InGa3Al2N6 (space group R3) (+1.5% biaxial strain in the (0001) plane) was studied in PBEsol, where its theoretical E$_{gap}$ equals 1.78 eV.
Within RPBE, hcp elemental lithium (space group P6$_{3}$/mmc) (+5.4% [11$\bar{2}$0]/[1$\bar{1}$00] shear strain) is found to have a mean density of states in a window of roughly ±0.2 eV centred on E$_{F}$ of 0.486 states/eV per atom, a mean Fermi velocity ⟨v$_{F}$⟩ of 7.733 10⁵ m/s, an elastic strain energy of 1.451 meV per atom and a shear stress of 0.353 GPa.
Within MACE-MPA-0 (machine-learned potential), tetragonal manganese zinc indium carbide Mn$_{6}$ZnInC$_{2}$ (space group P4/mmm) is found to have a V/N of 12.1 Å^3/atom.
A 2D slab of cobaltous chloride (+1% in-plane uniaxial strain perpendicular to the shortest lattice vector) was studied in MACE-MPA-0 (machine-learned potential) (remark: without LO-TO splitting), where its highest optical phonon frequency at Γ equals 216 cm⁻¹.
A 2D slab of tin ditelluride was studied in LDA, where its mean density of states in a window of roughly ±0.2 eV centred on E$_{F}$ equals 0.500 states/eV per atom.
Within PBE, monoclinic Hf$_{4}$AuMgAl$_{6}$ intermetallic (space group C2/m) is found to have a V/N of 17.8 Å^3/atom.
orthorhombic ScCoBO$_{4}$ (space group Pmc2$_{1}$) was studied in PBE+U, where its V/N equals 10.6 Å^3/atom.
orthorhombic lanthanum iron oxide La$_{2}$FeO$_{4}$ (space group Fmmm) was studied in HSEsol (remark: not the ground state), where its max. atomic spin moment m$_{s}$ equals 3.540 Bohr magnetons.
Within PBE, monoclinic MnZnPI (space group Cm) (biaxially strained by +1.5% in the (010) plane) is found to have a longest P bond length in the first coordination shell of 2.422 Å and a perpendicular strain ε$_{⊥}$ along the (010) normal of -0.873 %.
tetragonal potassium tetrafluoroargentate(II) (space group I4/mmm) (biaxially strained by -0.75% in the (110) plane) was studied in PET-MAD-S 1.6 (machine-learned potential), where its elastic strain energy equals 0.307 meV per atom and its mean in-plane stress σ$_{∥}$ (positive = tensile) equals -0.409 GPa.
B2 RuAl (space group Pm-3m) was studied in PW91, where its V/N equals 13.6 Å^3/atom. When it is measured, the volume is 13.39 Å³/atom (diffraction).
Within SCAN, trigonal LiAg intermetallic (space group P3m1) (uniaxial strain ∥ [11$\bar{2}$0]: +1%) is found to have a mean density of states in a window of roughly ±0.2 eV centred on E$_{F}$ of 0.324 states/eV per atom and a mean Fermi velocity ⟨v$_{F}$⟩ of 10.07 10⁵ m/s.
orthorhombic Sn$_{2}$GeSiO$_{8}$ (space group Cmmm) was studied in PBEsol (remark: doubtful: the differences between the cells may be largely numerical noise or rounding), where its average electron effective mass equals 0.23 m₀.
Within AM05, hexagonal indium mononitride (biaxially strained by -1.5% in the (10$\bar{1}$0) plane) is found to have an elastic strain energy of 4.360 meV per atom and a mean in-plane stress σ$_{∥}$ (positive = tensile) of -2.939 GPa.
Within PET-OMat-S (machine-learned potential), tetragonal rutile tin(IV) oxide is found to have an elastic constant C$_{11}$ of -73.22 GPa, an elastic constant C$_{12}$ of 420.4 GPa, an elastic constant C$_{13}$ of 126.8 GPa, an elastic constant C$_{33}$ of 370.6 GPa and an elastic constant C$_{44}$ of 85.84 GPa. In experiments on it, the C11 is 261.7 GPa (single crystal), the C12 is 177.2 GPa (cassiterite (rutile structure), 298 K), the C13 is 155.5 GPa (cassiterite (rutile structure), 298 K), the C33 is 449.6 GPa (single crystal) and the C44 is 103.1 GPa (single crystal, 300 K).
Within PET-OMAD-S (machine-learned potential), rhombohedral In$_{4}$AlN$_{2}$As$_{3}$ (space group R3m) is found to have a V/N of 21.5 Å^3/atom.
Within revPBE, tetragonal GeBi$_{2}$Se$_{2}$Te$_{2}$ (space group I$\bar{4}$m2) is found to have a V/N of 33.0 Å^3/atom.
Within PBEsol, orthorhombic potassium strontium orthovanadate (space group Pnma) (biaxially strained by +3% in the (100) plane) (remark: doubtful) is found to have a directional harmonic mean hole mass ⟨1/m$_{h}$*⟩⁻¹ of 2.671 m₀.
cubic caesium hexafluorogermanate (space group Fm$\bar{3}$m) was studied in PET-MAD-S 1.6+D3(BJ) (machine-learned potential), where its frequency of the lowest Γ-point optical mode (negative values denote imaginary frequencies) equals 76.13 cm⁻¹.
A 2D slab of BiSbTe$_{3}$ (strained +1% along both in-plane axes) was studied in vdW-DF-cx, where its elastic strain energy equals 1.706 meV per atom and its mean in-plane 2D stress (positive = tensile) equals 0.734 N/m.
Pb2SnTiO6 (space group Fm-3m) was studied in WC (remark: doubtful: it includes the strain energy of another functional's geometry), where its energy per atom referenced to the Pmm2 structure equals 2.91 meV per atom.
tetragonal Sr$_{2}$PH (space group P4/mmm) was studied in PBE, where its bulk elastic modulus equals 39 GPa.
h-boron nitride (space group P6$_{3}$/mmc) was studied in rev-vdW-DF2, where its theoretical E$_{gap}$ equals 3.50 eV. Experiment gives it a band gap of 5.8 eV (hexagonal (h-BN), reflection).
trigonal tin platinum sulfide SnPtS$_{4}$ (space group P$\bar{3}$m1) was studied in PBE, where its directional harmonic mean hole mass ⟨1/m$_{h}$*⟩⁻¹ equals 1.391 m₀.